Simulation summary

## PbCl<sub>4</sub> (I-42m, No. 121)
SevenNet-l3i5+D3(BJ) (machine-learned potential) results
lowest ω<sub>opt</sub>(Γ) (< 0 if imaginary): 59.24 cm-1

## RhPt<sub>5</sub> (Cmmm, No. 65), biaxial ε<sub>∥</sub> = -3%, (010) plane
r2SCAN meta-GGA results
lattice constant a: 3.796 angstrom
length of lattice vector b: 12.23 angstrom
unit-cell parameter c: 3.801 angstrom
ρ: 20.30 g cm⁻³
nearest-neighbor distance averaged over all atoms: 2.686 angstrom
d<sub>min</sub>(Pt–first shell): 2.686 angstrom

## Ba<sub>2</sub>Sc<sub>2</sub>O<sub>5</sub> (C2/m, No. 12)
DFT (PBEsol) results
remark: doubtful
hole conductivity effective mass (directional harmonic mean): 1.946 mₑ

## zircon-type LaVO<sub>4</sub>
r2SCAN meta-GGA results
lattice constant a: 7.467 angstrom
unit-cell parameter c: 6.543 angstrom
ρ: 4.621 g cm⁻³
nearest-neighbor distance averaged over all atoms: 1.838 angstrom
d<sub>min</sub>(La–first shell): 2.474 angstrom
d<sub>max</sub> from La to its first coordination shell: 2.553 angstrom
experiment: a = 7.457, c = 6.548 Å (powder)

## Al4NP3 (Amm2)
DFT (PBEsol) results
bulk elastic modulus: 98 GPa

## Ir3Co (Pm-3m)
r2SCAN meta-GGA results
remark: doubtful: a missing or small moment may come from starting with too little spin, or none
volume: 13.3 Å³ per atom

## ZrRuNiIn (F-43m, No. 216)
MACE-MPA-0 (machine-learned potential) results
longitudinal sound velocity v<sub>l</sub> (polycrystalline): 4.671 km s⁻¹
S-wave velocity of the polycrystalline material: 2.067 km s⁻¹
Debye temperature from elastic constants: 272.2 K

## chalcopyrite CuInSe2 (I-42d)
r²SCAN0 results
theoretical E<sub>g</sub>^dir: 1.569 eV
experiment: band gap = 0.98 eV (chalcopyrite)

## Sr<sub>2</sub>ScO<sub>4</sub> (I4/mmm, No. 139)
DFT (PBEsol) results
remark: without LO-TO splitting
highest phonon wavenumber at q = 0 (without LO–TO splitting): 603 cm-1

## CsCaSbBr6 (P312)
DFT-LDA results
Debye temperature from elastic constants: 88.18 K

## SnGe<sub>7</sub>C<sub>4</sub> (P3m1, No. 156)
GFN1-xTB (tight binding) results
lowest ω<sub>opt</sub>(Γ) (< 0 if imaginary): -34.50 cm-1

## wurtzite GaN (P63mc), +2% biaxial strain in the (10-10) plane, other dimensions held
DFT (PBEsol) results
theoretical energy gap: 1.54 eV
experiment: unstrained GaN (wurtzite, P63mc): band gap = 3.4 eV (optical)

## ZrSSe (P21/m), +0.75% biaxial strain in the (100) plane
HSE06+D3 results
theoretical energy gap: 1.43 eV
experiment: unstrained ZrSSe (alloy, P-3m1): band gap = 1.32 eV (optical absorption)

## AgAlSnTe<sub>4</sub> (I-4, No. 82)
r2SCAN meta-GGA results
effective mass of electrons: 0.40 mₑ

## VNb<sub>2</sub> (Cmmm, No. 65)
HSE06 hybrid DFT results
volume: 16.3 Å³ per atom

## Cu2ZnZrSe4 (I-42m), +3% shear strain between [001] and [100]
DFT-LDA results
theoretical energy gap: 0.78 eV